First-principles data

When FeBO3 (R-3c) is measured, the ordered moment is 4.7 μB (for Fe, at 77 K). With PBE+D3, we obtain for calcite-type FeBO3 in R-3c (remark: D3 may have made this false) a Fe spin magnetic moment ms of 3.72 Bohr magnetons.
As measured, FeSb2O4 (P42/mbc) has an ordered moment of 3.8 μB (for Fe, 4.2 K). Calculations on schafarzikite (FeSb2O4) with HSE06+D3 (remark: D3 may have made this false) yield a Fe spin magnetic moment ms of 3.46 Bohr magnetons.